ordered W0.5Mo1.5NiPt (space group Pmm2, orthorhombic) by PET-OMat-S (machine-learned potential) => volume 14.4 Å³ per atom
NaBa3N (space group P63/mmc, hexagonal), -1% equibiaxial strain in (10-10) by PET-OMat-S (machine-learned potential) => volume 43.4 Å³ per atom
Al8C3Ge3 (space group C2/m, monoclinic) by SevenNet-0 (machine-learned potential) (remark: doubtful: it relaxed to a cell whose proportions differ from the given one's by over 8%) => volume 16.0 Å³ per atom
Cd6SSe2Te3 (space group Cm), -0.75% biaxial strain in the (001) plane by PET-OMAD-S (machine-learned potential) => volume 30.3 Å³ per atom
ordered W0.5Mo0.5Al5 (space group P312, trigonal), -0.5% uniaxial strain parallel to [1-100] by DFT-PBE => volume 15.4 Å³ per atom
sodium bismuth sulfide (NaBiS2) (space group R-3m, rhombohedral), +2% uniaxial strain parallel to [11-20] by PET-MAD-S 1.6 (machine-learned potential) => volume 24.2 Å³ per atom
RuNi6Al (space group P4/mmm, tetragonal), +1.6% uniaxial strain parallel to [110] by DFT-PBE => volume 11.6 Å³ per atom
CdSn3O4 (space group P4mm, tetragonal) by optB88-vdW => volume 18.4 Å³ per atom
Ru2CoPdSi8 (space group R3m), at 3 GPa by DFT-PBEsol => volume 14.1 Å³ per atom
FeNiB2 (space group Amm2), +2.4% biaxial strain in the (001) plane by DFT-PBE => volume 8.3 Å³ per atom
ordered Ta0.5Nb0.5N (space group Imm2, orthorhombic), -2% equibiaxial strain in (100) by DFT-PBEsol => volume 10.4 Å³ per atom
GeSi2C2Sn (space group Imm2) by DFT-r2SCAN => volume 15.1 Å³ per atom
TaCo (space group Pm-3m) by DFT-r2SCAN (remark: not the ground state) => volume 14.5 Å³ per atom
Ba3BAsO3 (space group P63/mmc, hexagonal) by MACE-MPA-0 (machine-learned potential) => volume 23.2 Å³ per atom [experiment: volume 22.50 Å³/atom (diffraction)]
Ag3Cd (space group Pnnm), -1% biaxial strain in the (100) plane by DFT-PBEsol => volume 17.2 Å³ per atom
Sn3PtSe8 (space group P-3m1), -1.6% biaxial strain in the (0001) plane by r²SCAN+rVV10 => volume 24.7 Å³ per atom